Simulation summary

| Formula | Symmetry | System | Method | Remark | Result | measured |
|---|---|---|---|---|---|---|
| Ba<sub>2</sub>OsInO<sub>6</sub> | Fm-3m, no. 225 | substitutional rubidium impurity at the barium site (RbBa), site fraction 1/6 | r2SCAN | not the ground state | calculated widest gap near the Fermi level 0.784 eV; calculated gap between filled and empty levels 0.000 eV | - |
| PtPd<sub>3</sub> | I4/mmm, no. 139 | neutral vacancy on the palladium sublattice (VPd) (site 1 of 2), palladium-rich, 32 atoms/cell | r2SCAN | - | formation energy 1.26 eV | - |
| ordered Hf<sub>2</sub>Sn<sub>0.5</sub>Ge<sub>0.5</sub> | P4/mcc, no. 124 | substitutional aluminum impurity at the germanium site (AlGe), 12.5% Al-doped | r2SCAN | - | lattice constant a 6.752 Å; lattice constant c 5.447 Å; mean distance from the doped site to its 10 nearest neighbours 2.806 Å; change in volume per atom 0.299 % | - |
| Zr<sub>2</sub>TiZn<sub>3</sub> | P4/mmm, no. 123 | - | PBEsol | - | formation energy -0.27 eV per atom | - |
| PbClI | P4/nmm | (100) surface, 11.8 Å film | PBEsol | - | calculated smallest direct gap 2.497 eV | - |
| MoRhPt | I4mm | neutral Rh-on-Pt antisite, 27-atom cell | HSE06 | - | density of states within about 0.4 eV of the Fermi level 0.603 states/eV per atom | - |
| V<sub>2</sub>IrC | - | (11-20)-oriented slab, thickness: approx. 7 Å, indexing: ordered cell, substitution: Co for outermost Ir | r2SCAN | doubtful: the cells may be in different spin or electronic states, so their differences needn't come from the stated change | density of states within about 0.2 eV of the Fermi level 0.721 states/eV per atom | - |
| RhAsSe | P2<sub>1</sub>3, no. 198 | - | PBEsol | - | longitudinal speed of sound in a polycrystal 5.747 km/s; transverse speed of sound in a polycrystal 3.301 km/s; elastic Debye temperature 422.1 K | - |
| (0001)-oriented V<sub>4</sub>Mo<sub>3</sub> surface | R-3m, no. 166 | 12.4 Å thick film | r2SCAN+SOC | - | calculated band gap 0.00 eV | - |
| CsYIn2Cl6 | R3 | Tl substituting for In (site 2 of 2), 1 in 6 | LDA | doubtful: it includes the strain energy of another functional's geometry | substitution energy -0.36 eV | - |
| Nb<sub>3</sub>Ru<sub>4</sub>Cu | I4/mmm, no. 139 | - | PBEsol | - | lowest optical phonon at the zone centre (negative if imaginary) 80.61 cm⁻¹ | - |
| (101)-oriented Sc<sub>2</sub>Ge surface | P4/nmm, no. 129 | 10.6 Å thick film | LDA | - | work function 2.66 eV | - |
| Ga<sub>5</sub>AlN<sub>6</sub> | Pm, no. 6 | neutral oxygen in an interstitial position (O<sub>i</sub>), supercell size: 24 atoms, reference: pure elements | PBEsol+D3(BJ) | doubtful: it includes the strain energy of another functional's geometry | formation energy 1.29 eV | - |
| (100)-oriented LaAu<sub>2</sub>GaSi surface | P4/nmm, no. 129 | 10.8 Å thick film | PET-MAD-S 1.6 (machine-learned potential) | - | surface energy 1.15 J/m² | - |
| Pb<sub>4</sub>Sn<sub>2</sub>S<sub>3</sub>Se<sub>3</sub> | Pmm2, no. 25 | neutral vacancy on the sulfur sublattice (VS) (site 1 of 3), simulation box of 24 atoms | r2SCAN | - | mean outward shift of the defect site's first shell of neighbours -0.072 Å; largest shift of a host atom 0.394 Å | - |
| (100)-oriented CoAuCu<sub>4</sub>Sn<sub>6</sub> surface | C2/m, no. 12 | 6.2 Å thick film | PBEsol | - | calculated band gap 0.00 eV | - |
| ordered Mg<sub>0.5</sub>Hg<sub>0.5</sub>Te | I-42d, no. 122 | - | N12 | - | formation energy -0.39 eV per atom | - |
| orthorhombic TiNiSi | - | neutral nickel-on-titanium antisite defect (NiTi), simulation box of 24 atoms | r2SCAN | - | density of states within about 0.4 eV of the Fermi level 0.621 states/eV per atom | - |
| Sc<sub>2</sub>MnRh<sub>5</sub>B<sub>2</sub> | P4/mbm, no. 127 | substitutional chromium impurity at the manganese site (CrMn), site fraction 1/4 | r2SCAN | not the ground state | density of states within about 0.4 eV of the Fermi level 0.396 states/eV per atom; spin polarisation near the Fermi level 32.28 %; net spin moment of the cell 15.71 μB; largest spin moment on one atom 4.057 μB | - |
| Ta3W4Cr | P4/mmm | (110) surface, 11.1 Å film | SOGGA | doubtful: it includes the strain energy of another functional's geometry | surface energy 3.35 J/m² | - |
| Co<sub>5</sub>Pd<sub>3</sub> | P3m1, no. 156 | - | PBEsol | - | formation energy 0.08 eV per atom | - |
| SrMgZn | P-6m2 | Cd substituting for Zn, 1 in 12 | MS1 | doubtful: it includes the strain energy of another functional's geometry | substitution energy -0.41 eV | - |
| La<sub>5</sub>As<sub>4</sub>S | I4/mmm, no. 139 | - | PET-OMat-S (machine-learned potential) | - | elastic constant C44 25.11 GPa; Poisson's ratio (Hill average) 0.263; longitudinal speed of sound in a polycrystal 4.457 km/s; transverse speed of sound in a polycrystal 2.527 km/s; elastic Debye temperature 272.7 K | - |
| KCrO<sub>2</sub> | P6<sub>3</sub>/mmc, no. 194 | - | PBEsol | not the ground state | largest spin moment on one atom 2.571 μB | - |
| LaNiSb<sub>2</sub> | P4/nmm, no. 129 | neutral antimony-on-nickel antisite defect (SbNi), simulation box of 32 atoms | r2SCAN | - | mean outward shift of the defect site's first shell of neighbours 0.356 Å; largest shift of a host atom 0.384 Å | - |
| SrPdSi | P2<sub>1</sub>3, no. 198 | - | r2SCAN+rVV10 | doubtful: it includes the strain energy of another functional's geometry | formation energy -0.81 eV per atom | - |
| MgCd3Ge2 | Pn-3m | - | HSE06 | - | density of states within about 0.4 eV of the Fermi level 0.134 states/eV per atom | - |
| (010)-oriented CuSnSbSe<sub>3</sub> surface | P2<sub>1</sub>/m, no. 11 | 8.0 Å thick film | HSE06 | - | calculated smallest direct gap 1.157 eV | - |
| monoclinic LaTaO<sub>4</sub> | - | substitutional carbon impurity at the oxygen site (CO) (site 3 of 4), 6.25% C-doped | optB88-vdW | - | net spin moment of the cell 2 μB; largest spin moment on one atom 1.126 μB | - |
| In<sub>6</sub>N<sub>5</sub>As | P3m1, no. 156 | neutral vacancy on the indium sublattice (VIn) (site 3 of 6), simulation box of 36 atoms | MS0 | doubtful: the moment doesn't fit the electron count, so bands are partly filled on this k-mesh | net spin moment of the cell 1.375 μB; largest spin moment on one atom 0.385 μB | - |
| CaZnAs | C2/m | - | PBEsol | - | mean electron effective mass 0.37 electron masses | - |
| eulytine (Bi<sub>4</sub>Si<sub>3</sub>O<sub>12</sub>) | - | substitutional selenium impurity at the silicon site (SeSi), site fraction 1/6 | revTPSS | - | calculated widest gap near the Fermi level 2.920 eV; calculated gap between filled and empty levels 2.920 eV | undoped Bi4Si3O12 (I-43d): optical gap 4.35 eV (single crystal, transmission cut-off wavelength) |